Simulation summary

[HSE06] Hf3Zn2Ga [P4/mmm]: formation enthalpy = -0.2 eV atom⁻¹
[HISS] ZrZn₅ [Cmmm, orthorhombic] (remark: without LO-TO splitting): top zone-centre optical mode = 233 cm⁻¹
[HSE06] Ca₂CuO₂I [R3̄m, rhombohedral]: computed VBM–CBM gap = 3.6 eV
[PBEsol] ordered SnS₀.₆Se₀.₄ [Immm, orthorhombic]: ρ = 5.690 g cm⁻³, average nearest-neighbor distance = 2.882 Å, a = 4.119 Å, lattice parameter b = 5.837 Å, lattice parameter c = 20.58 Å, ⟨d⟩ from the Sn site to its 6 NNs = 2.914 Å
[PBEsol] CuInAl₃GaSe₈ [R3m, rhombohedral] (remark: without LO-TO splitting): top zone-centre optical mode = 359 cm⁻¹
[OFR2] ordered Ga₀.₄Al₀.₆P [I4̄m2, tetragonal], pressurized to 3 GPa: average volume per atom = 20 A^3/atom
[PBE0] Sb₃AlN₃P [P3m1, trigonal]: average volume per atom = 19 A^3/atom
[AM05] ZrPd₅As [P4/mmm, tetragonal] (remark: doubtful: it includes the strain energy of another functional's geometry): formation enthalpy = -0.7 eV atom⁻¹
[PET-OMat-S (machine-learned potential)] Ni₈Li₃Cu [P3̄m1, trigonal]: average volume per atom = 11 A^3/atom
[SCAN] BaSbO₃ [R3̄, rhombohedral], at the lattice parameters of BaBiO₃: computed minimum vertical band gap = 2.117 eV; vs lab value: unstrained BaSbO3 (breathing-distorted cubic perovskite, Fm-3m): smallest direct gap 2.54 eV (powder, 300 K, diffuse reflectance spectroscopy)
[r2SCAN+rVV10] LiNi4Sb [F-43m]: density of states within about 0.2 eV of the Fermi energy = 0.837 states/eV per atom
[PBEsol] Sb₃AlNAs₃ [Cm, monoclinic]: lowest Γ-point phonon frequency excluding acoustic modes (imaginary reported as negative) = 28.07 cm⁻¹
[HSE06] IrPtCuAl [F-43m]: density of states within about 0.2 eV of the Fermi energy = 0.248 states/eV per atom, Fermi velocity averaged over the Fermi surface = 8.925 10⁵ m/s
[PET-OMat-S+D3(BJ) (machine-learned potential)] MgGa₂SnO₆ [P3̄m1, trigonal]: average volume per atom = 12 A^3/atom
[PBEsol] CdHgTe2 [R3m]: average volume per atom = 34 A^3/atom
[PET-OMat-S (machine-learned potential)] HfAu2Al [P63/mmc]: elastic stiffness constant C44 = 51.14 GPa, Voigt-Reuss-Hill Poisson ratio ν_VRH = 0.341, polycrystalline longitudinal sound velocity = 3.885 km s⁻¹, transverse wave speed cT in a polycrystalline solid = 1.907 km s⁻¹, Debye temperature from elastic constants = 241.0 K
[r2SCAN+D3(BJ)] Cs₆OSe₂ [P3̄m1, trigonal], at the lattice parameters of Cs₆OPo₂: computed minimum vertical band gap = 2.017 eV
[r2SCAN] Zn₂PAt [I4̄2d, tetragonal]: low-frequency dielectric constant = 13
[PET-MAD-S 1.6 (machine-learned potential)] Sc2GeMoO8 [I-4]: average volume per atom = 11 A^3/atom
[HSE06] W2IrPt [Pmmm]: density of states within about 0.2 eV of the Fermi energy = 0.416 states/eV per atom, Fermi velocity averaged over the Fermi surface = 6.189 10⁵ m/s
[HSE06] CdHg4Se3Te2 [Imm2]: formation enthalpy = -0.4 eV atom⁻¹
[r2SCAN] TaRh2B4 [Immm], -1.5% uniaxial strain along [001] (remark: without LO-TO splitting): top zone-centre optical mode = 774 cm⁻¹
[PBEsol] HfNi₆Al [P6̄m2, hexagonal], at the lattice parameters of HfNi₆Sn: electron-phonon resistivity at 300 K = 31 micro-ohm cm
[LDA] BaCa2P2 [P-3m1], +3% uniaxial strain along [11-20]: strain energy Es = 4.296 meV per atom, longitudinal stress in uniaxial tension (+) or compression (−) = 1.637 GPa